Computed values

Mg2SnGeO6 in R3; rigid-ion Morse (force field); compression modulus 203 GPa
orthorhombic ScVSi2 in Pmma; MACE-MPA-0 (machine-learned potential); lowest zone-center optical phonon frequency (negative if imaginary) 71.32 cm^-1
tetragonal Hf3Zr2N5 in I4/mmm; PBEsol; calculated band-gap energy 0.00 eV
trigonal LiBSe2 in P3m1, +1.5% isotropic strain within the (0001) plane; LDA; E(ε) − E(0) 3.203 meV/atom; mean biaxial stress (tension positive) 2.006 GPa
orthorhombic Zr4HfO10 in Immm; r2SCAN; a-axis lattice constant 3.594 Å; cell length b 5.083 Å; unit-cell edge length c 17.97 Å; density 7.114 g/cm³; mean NN distance 2.197 Å
trigonal zirconium(IV) telluride in P-3m1, +0.75% isotropic strain within the (0001) plane; PBE+D3(BJ) (remark: without LO-TO splitting); highest phonon wavenumber at q = 0 (without LO–TO splitting) 223 cm^-1
monoclinic TaNb3As2P2 in Cm, +1.6% [100] uniaxial strain; PBE; longest center-to-vertex distance in the Nb coordination polyhedron 2.646 Å; mean transverse strain ε_trans -0.406 %
tetragonal Pb3SnSe4 in P4/mmm; GFN1-xTB (tight binding); compression modulus 98 GPa
AgCl in F-43m, +2% uniaxial strain along [110]; GW (G0W0@PBE); calculated band-gap energy 2.79 eV; vs observed: unstrained AgCl (Fm-3m): band gap = 3.33 eV
tetragonal BaSnO2 in P4mm, -1.5% isotropic strain within the (001) plane; PBE (remark: doubtful); a-axis lattice constant 4.209 Å; unit-cell edge length c 4.420 Å
orthorhombic Ge5C3 in Pmm2; GFN1-xTB (tight binding) (remark: without LO-TO splitting); highest phonon wavenumber at q = 0 (without LO–TO splitting) 583 cm^-1
Sn5Pb4Si in R3m; PBE; density 6.412 g/cm³; mean NN distance 2.863 Å; a-axis lattice constant 4.689 Å; unit-cell edge length c 59.19 Å; Pb-site bond length averaged over the 4 nearest neighbours 2.993 Å
orthorhombic Pt3Cd3AlAs in Pmm2; PBEsol; volume 17.0 Å^3/atom
tetragonal YIn4N5 in I4/m, -0.75% isotropic strain within the (001) plane; LDA; hole effective mass m_h* harmonically averaged over directions 0.573 m0
MnCl2 in C2/m, -3% biaxial strain in the (001) plane; rev-vdW-DF2; volume 21.4 Å^3/atom
cubic Si7C in P-43m; PBE; density of states within about 0.2 eV of the Fermi energy 0.047 states/eV per atom
monoclinic Ga3AlO6 in Cm, +2% isotropic strain within the (001) plane; PBE; conduction-band effective mass 0.25 m0
trigonal ZrSi3C2Ge2 in P3m1; PBEsol; density of states within about 0.2 eV of the Fermi energy 0.330 states/eV per atom
Pb3NiRhO6 in R-3c; r2SCAN; largest local spin magnetic moment μ_spin 1.550 μ_B
tetragonal Ga3Ge2 in P4/mbm; MACE-MPA-0 (machine-learned potential); c11 -14.79 GPa; c12 121.0 GPa; c13 43.78 GPa; c33 41.44 GPa; c44 6.10 GPa
orthorhombic GeZr2TiO8 in Pmm2; LDA; formation energy -3.16 eV per atom
orthorhombic W2Ru3 in Fmmm, lattice fixed to that of W2Mo3; PBEsol; calculated band-gap energy 0.00 eV
tetragonal HfZrN2 in P4/mmm, lattice fixed to that of HfTiN2; PBE; c13 146.1 GPa; c33 897.7 GPa; c44 129.8 GPa; ν_VRH 0.281; aggregate compressional wave velocity V_P 7.585 km/s; polycrystalline transverse sound velocity 4.189 km/s
marcasite-type ruthenium diphosphide; LDA; volume 14.2 Å^3/atom; vs observed: volume = 14.42 Å³/atom (diffraction)
hexagonal V2WMoS8 in P-6m2, -0.75% isotropic strain within the (0001) plane; rev-vdW-DF2; net magnetization 0.11 Bohr magnetons per atom
hexagonal WSi2 in P6222, +0.75% biaxial strain in the (10-10) plane; B3LYP; calculated minimum vertical band gap 1.522 eV
ZnPbPSb in I212121; PBEsol; formation energy 0.08 eV per atom
AgLiS in Cmcm; PBEsol; calculated band-gap energy 1.66 eV
tetragonal MgZnO2 in P4/mmm, +2% isotropic strain within the (001) plane; WC; E(ε) − E(0) 5.953 meV/atom; mean biaxial stress (tension positive) 4.942 GPa
tetragonal WMoO6 in P4/nmm, +1% isotropic strain within the (001) plane; r2SCAN; volume 14.2 Å^3/atom
Sn2SiGeS4Se4 in C2; PET-OMAD-S (machine-learned potential); formation energy -0.36 eV per atom
trigonal Rb3Cl2Br in P-3m1; PBEsol; mean high-frequency relative permittivity 2.701; polarization-averaged long-wavelength refractive index 1.643; n_e − n_o 0.000